Calculated properties

* Hf5 Sn3 (P63/mcm, No. 193): optB86b-vdW volume 22 Å³/atom; vs experiment: volume = 21.79 Å³/atom (diffraction)
* H3 In1 O3 (R-3, No. 148): RPBE energy of formation -1.1 eV/atom; vs experiment: H3 In1 O3 (cubic, Im-3): formation enthalpy = -916 kJ/mol
* monoclinic TaNi3: rev-vdW-DF2 lattice constant a 4.519 Å, lattice constant b 5.096 Å, lattice constant c 8.600 Å, cell angle β 100.78 degrees; vs experiment: a = 4.532, b = 5.125, c = 8.632 Å (quoted cell, on the paper's own axes)
* Ba2 In1 Se5 Sm1 (Cmc21, No. 36): r²SCAN+D3 volume 30 Å³/atom; vs experiment: volume = 29.67 Å³/atom (153 K, diffraction)
* alpha-NbO2: revPBE+D3 static permittivity 41; vs experiment: static permittivity = 17.5 (low-temperature tetragonal, along c, 298 K, IR reflectance oscillator fit)
* iodargyrite (AgI): HSE06+D3 isotropic shear modulus 3.98 GPa, isotropic Young's modulus 11.5 GPa, isotropic Poisson's ratio 0.442, elastic constant C11 37.4 GPa, elastic constant C12 30.7 GPa, elastic constant C13 28.5 GPa; vs experiment: shear modulus = 4.4 GPa (β), Young's modulus = 12 GPa (β), Poisson's ratio = 0.413 (wurtzite, 298 K, Hill average of measured single-crystal constants, ultrasonic pulse), C11 = 29.3 GPa (wurtzite, 298 K), C12 = 21.3 GPa (wurtzite, 298 K), C13 = 19.6 GPa (β, single crystal, 298 K, constant electric field)
* N4 Th3 (R-3m, No. 166): HSE06 calculated least direct gap 2.84 eV
* AlB2-type VB2 (P6/mmm, No. 191): PBE energy of formation -0.7 eV/atom; vs experiment: formation enthalpy = -48.7 kcal/mol (298 K)
* rock-salt AgBr (Fm-3m, No. 225): revPBE TO phonon at Γ 51.6 cm⁻¹; vs experiment: zone-centre TO phonon = 80 cm⁻¹ (infrared reflectivity oscillator fit)
* Ag1 O3 Sb1 (Fd-3m, No. 227): r²SCANh volume 13 Å³/atom; vs experiment: volume = 13.44 Å³/atom (298 K, diffraction)
* B6 Si1 (Pm-3m, No. 221): r²SCAN+D3 (remark: D3 may have made this false) lattice constant a 4.115 Å; vs experiment: a = 4.13 Å (diffraction)
* In1 Nb1 O4 (P2/c, No. 13): revTPSS energy of formation -2.2 eV/atom
* Cu2Sb-type Mn2Sb: HSE06+D3 (remark: D3 may have made this false) volume 21 Å³/atom; vs experiment: volume = 18.17 Å³/atom (diffraction)
* barite (BaSO4): r²SCAN0 static permittivity 10; vs experiment: static permittivity = 7.3 (barite, powder, mineral filler grade)
* Li1 N1 O3 (R-3c, No. 167): r2SCAN energy of formation -1.0 eV/atom; vs experiment: formation enthalpy = -483.1 kJ/mol, or -1.001 eV/atom (298 K)
* Ca3Cr2Si3O12 (Ia-3d): r²SCAN+D3 isotropic shear modulus 97.2 GPa, isotropic Young's modulus 244 GPa, isotropic Poisson's ratio 0.254, elastic constant C11 318 GPa, elastic constant C12 89.4 GPa, elastic constant C13 89.4 GPa; vs experiment: shear modulus = 92 GPa (uvarovite, garnet, single crystal, 298 K), C11 = 304 GPa (uvarovite, garnet, single crystal, 298 K), C12 = 91 GPa (uvarovite, garnet, single crystal, 298 K)